First-principles data

Sr3HfSnO7 (space group I4mm) / MACE-MPA-0 (machine-learned potential) / formation energy -2.94 eV per atom
Hf3N2O3 (space group Cmcm), at 4 GPa / DFT-PBE / electron effective mass 0.90 electron masses
Ba2TiSnO6 (space group P4/mmm) / DFT-PBE / lattice constant a 4.106 Å / lattice constant c 8.171 Å / density 6.476 g/cm³ / mean distance to the nearest neighbour 2.185 Å / shortest distance from Ti to its first shell of neighbours 1.962 Å / longest distance from Ti to its first shell of neighbours 2.053 Å
Fe3Ni2 (space group C2/m), -1.5% uniaxial strain along [001] / DFT-PBEsol / volume 10.8 Å³ per atom
NbW6 (space group Fmmm) / GFN1-xTB (tight binding) (remark: without LO-TO splitting) / highest zone-center phonon 281 cm⁻¹
CuInNa2P2 (space group P-4m2) / DFT-PBE / volume 20.3 Å³ per atom
Cu3Ti-type Cu3Sn / DFT (LDA) / calculated band gap 0.00 eV; vs experimental value: Cu3Sn (Cmcm): band gap = 0 eV (metallic, no gap)
O4TiW (space group Pmn2_1), at 8 GPa / DFT-PBEsol / calculated band gap 0.00 eV
AlGaIn2P4 (space group R3m), +2.4% [11-20] uniaxial strain / GFN1-xTB (tight binding) / energy relative to the unstrained cell 3.350 meV/atom / uniaxial stress, positive in tension 1.900 GPa
α-Mg3Sb2 / DFT-PBE (remark: doubtful: the gap is so narrow that the bands may be crossed or inverted) / calculated band gap 0.06 eV; vs experimental value: band gap = 0.8 eV
CuS2Zn (space group P-4m2), +1% (110) biaxial strain / DFT-PBE / lattice constant a 3.726 Å / lattice constant c 5.497 Å / density 4.203 g/cm³ / mean distance to the nearest neighbour 2.302 Å / shortest distance from Cu to its first shell of neighbours 2.289 Å / longest distance from Cu to its first shell of neighbours 2.289 Å
CrO6Pb2Ti (space group P4/mmm) / WC / volume 11.7 Å³ per atom